Calculated properties

r²SCAN gives Fe2GaB2 [Cmmm, no. 65] a maximum atomic magnetic moment μ_max of 1.57 μB, a volume magnetization μ_0M of 0.77 T, an abs(P(E_F)) of 39 % and an energy of the lowest non-ferromagnetic order relative to the ferromagnetic state of 6 meV per magnetic atom.

r²SCAN gives V5O6 [C2/m, no. 12] a maximum atomic magnetic moment μ_max of 1.81 μB, a volume magnetization μ_0M of 0.00 T and an energy of the lowest non-ferromagnetic order relative to the ferromagnetic state of -281 meV per magnetic atom.

r²SCAN+U predicts that CoSi2O5 [Cccm, no. 66] has a maximum atomic magnetic moment μ_max of 2.49 μB, a volume magnetization μ_0M of 0.00 T and an energy of the lowest non-ferromagnetic order relative to the ferromagnetic state of -18.6 meV per magnetic atom.

GGA-PBE predicts that Mn3O4Br [P4/nmm] has a maximum atomic magnetic moment μ_max of 3.07 μB, a volume magnetization μ_0M of 0.34 T and an energy of the lowest non-ferromagnetic order relative to the ferromagnetic state of -133 meV per magnetic atom.

r²SCAN+U predicts that CsCoO2 [P4/nmm, no. 129] has a maximum atomic magnetic moment μ_max of 2.69 μB and a volume magnetization μ_0M of 0.00 T. In the lab, CsCoO2 (Cmce) shows an ordered moment of 2.628 μB (for Co, 300 K, neutron powder diffraction).

GGA-PBE gives NbMnRu2 [Fm-3m] a maximum atomic magnetic moment μ_max of 3.46 μB, a volume magnetization μ_0M of 0.80 T, an abs(P(E_F)) of 72 % and an energy of the lowest non-ferromagnetic order relative to the ferromagnetic state of 12 meV per magnetic atom.

r²SCAN predicts that Sc2Be3Ga [R-3m, no. 166] has a maximum atomic magnetic moment μ_max of 0.14 μB, a volume magnetization μ_0M of 0.08 T, an abs(P(E_F)) of 32 % and an energy of the lowest non-ferromagnetic order relative to the ferromagnetic state of 2 meV per magnetic atom.

r²SCAN gives NaCuPd2O6 [Cmmm] a maximum atomic magnetic moment μ_max of 0.19 μB, a volume magnetization μ_0M of 0.10 T, an abs(P(E_F)) of 5 % and an energy of the lowest non-ferromagnetic order relative to the ferromagnetic state of 27 meV per magnetic atom.

r²SCAN gives LaMnC [P42/nnm, no. 134] a maximum atomic magnetic moment μ_max of 3.02 μB, a volume magnetization μ_0M of 0.00 T, an abs(P(E_F)) of 0.0 % and an energy of the lowest non-ferromagnetic order relative to the ferromagnetic state of -29 meV per magnetic atom.

r²SCAN gives ZrNi4Sn [F-43m, no. 216] a maximum atomic magnetic moment μ_max of 0.21 μB, a volume magnetization μ_0M of 0.09 T, an abs(P(E_F)) of 24 % and an energy of the lowest non-ferromagnetic order relative to the ferromagnetic state of 5 meV per magnetic atom.

r²SCAN+rVV10 predicts that Na3GdF6 [P21/c, no. 14] (remark: the magnetic order is undecided) has a maximum atomic magnetic moment μ_max of 6.83 μB, a volume magnetization μ_0M of 0.58 T and an energy of the lowest non-ferromagnetic order relative to the ferromagnetic state of 0.0 meV per magnetic atom.

r²SCAN gives La6CoSi3 [C2/m, no. 12] a maximum atomic magnetic moment μ_max of 1.34 μB and an energy of the lowest non-ferromagnetic order relative to the ferromagnetic state of -8 meV per magnetic atom.

r²SCAN+U gives TaMo2O6 [Pc, no. 7] a maximum atomic magnetic moment μ_max of 1.69 μB, a volume magnetization μ_0M of 0.00 T and an energy of the lowest non-ferromagnetic order relative to the ferromagnetic state of -9.6 meV per magnetic atom.

r²SCAN+rVV10 predicts that FeCrBr6 [R3, no. 146] has a maximum atomic magnetic moment μ_max of 3.90 μB, a volume magnetization μ_0M of 0.00 T and an energy of the lowest non-ferromagnetic order relative to the ferromagnetic state of -31 meV per magnetic atom.

r²SCAN+U predicts that K2MnBr6 [Fm-3m, no. 225] has a maximum atomic magnetic moment μ_max of 3.56 μB, a volume magnetization μ_0M of 0.00 T and an energy of the lowest non-ferromagnetic order relative to the ferromagnetic state of -6 meV per magnetic atom.

r²SCAN predicts that CeNi2Sn2 [I4/mmm, no. 139] has a maximum atomic magnetic moment μ_max of 1.02 μB, a volume magnetization μ_0M of 0.01 T, an abs(P(E_F)) of 0.0 % and an energy of the lowest non-ferromagnetic order relative to the ferromagnetic state of -13 meV per magnetic atom.

r²SCAN gives VCrSb4 [P4/nbm] a maximum atomic magnetic moment μ_max of 3.59 μB, a volume magnetization μ_0M of 0.25 T, an abs(P(E_F)) of 61 % and an energy of the lowest non-ferromagnetic order relative to the ferromagnetic state of 8 meV per magnetic atom.

GGA-PBE predicts that CsCrBr4 [C2/c, no. 15] has a maximum atomic magnetic moment μ_max of 2.78 μB, a volume magnetization μ_0M of 0.13 T and an energy of the lowest non-ferromagnetic order relative to the ferromagnetic state of 0.0 meV per magnetic atom.

r²SCAN+U gives Ag2MnV2O8 [Cm, no. 8] a maximum atomic magnetic moment μ_max of 2.60 μB, a volume magnetization μ_0M of 0.00 T and an energy of the lowest non-ferromagnetic order relative to the ferromagnetic state of -1 meV per magnetic atom.

r²SCAN gives V2CN [R-3m, no. 166] a maximum atomic magnetic moment μ_max of 0.52 μB, a volume magnetization μ_0M of 0.00 T, an abs(P(E_F)) of 0.0 % and an energy of the lowest non-ferromagnetic order relative to the ferromagnetic state of -6 meV per magnetic atom.

r²SCAN+U predicts that Rb7Mn8F23 [Amm2, no. 38] has a maximum atomic magnetic moment μ_max of 4.23 μB and an energy of the lowest non-ferromagnetic order relative to the ferromagnetic state of -26.2 meV per magnetic atom.

r²SCAN+U gives K2CoFe2O6 [C222, no. 21] a maximum atomic magnetic moment μ_max of 3.61 μB, a volume magnetization μ_0M of 0.00 T and an energy of the lowest non-ferromagnetic order relative to the ferromagnetic state of -493 meV per magnetic atom.

r²SCAN+U+rVV10 gives ZnMn3F8 [C222, no. 21] (remark: the magnetic order is undecided) a maximum atomic magnetic moment μ_max of 4.26 μB, a volume magnetization μ_0M of 0.34 T and an energy of the lowest non-ferromagnetic order relative to the ferromagnetic state of -9 meV per magnetic atom.

r²SCAN+U predicts that TiF3 [Pm] has a maximum atomic magnetic moment μ_max of 0.78 μB, a volume magnetization μ_0M of 0.26 T and an energy of the lowest non-ferromagnetic order relative to the ferromagnetic state of 1 meV per magnetic atom.

r²SCAN gives NaCrAs [P4/nmm] a maximum atomic magnetic moment μ_max of 3.12 μB, a volume magnetization μ_0M of 0.00 T, an abs(P(E_F)) of 0.0 % and an energy of the lowest non-ferromagnetic order relative to the ferromagnetic state of -121 meV per magnetic atom.

r²SCAN+U gives MnO [Amm2] a maximum atomic magnetic moment μ_max of 4.19 μB, a volume magnetization μ_0M of 0.00 T and an energy of the lowest non-ferromagnetic order relative to the ferromagnetic state of -141.3 meV per magnetic atom. In experiments on MnO (rock-salt, Fm-3m), the ordered moment is 4.7 μB (for Mn).

r²SCAN gives La5NiSn2 [Fmmm, no. 69] (remark: the magnetic order is undecided) a maximum atomic magnetic moment μ_max of 0.23 μB, a volume magnetization μ_0M of 0.04 T and an abs(P(E_F)) of 15 %.

r²SCAN+U predicts that Na2CuFeO4 [C2/m, no. 12] has a maximum atomic magnetic moment μ_max of 4.01 μB, a volume magnetization μ_0M of 0.00 T and an energy of the lowest non-ferromagnetic order relative to the ferromagnetic state of -2.2 meV per magnetic atom.

r²SCAN+U+rVV10 predicts that manganic phosphate [P21/c, no. 14] has a maximum atomic magnetic moment μ_max of 3.31 μB, a volume magnetization μ_0M of 0.70 T and an energy of the lowest non-ferromagnetic order relative to the ferromagnetic state of 4 meV per magnetic atom.

r²SCAN gives GdAl2Ge2 [P-3m1, no. 164] a maximum atomic magnetic moment μ_max of 7.09 μB, a volume magnetization μ_0M of 0.80 T, an abs(P(E_F)) of 7 % and an energy of the lowest non-ferromagnetic order relative to the ferromagnetic state of 4 meV per magnetic atom.

r²SCAN+U predicts that CsCr3TeO8 [C2/m, no. 12] has a maximum atomic magnetic moment μ_max of 2.41 μB, a volume magnetization μ_0M of 0.00 T and an energy of the lowest non-ferromagnetic order relative to the ferromagnetic state of -6 meV per magnetic atom.

r²SCAN+U+rVV10 predicts that Cr(OH)2F·H2O [P21, no. 4] (remark: the magnetic order is undecided) has a maximum atomic magnetic moment μ_max of 2.43 μB, a volume magnetization μ_0M of 0.47 T and an energy of the lowest non-ferromagnetic order relative to the ferromagnetic state of 0.0 meV per magnetic atom.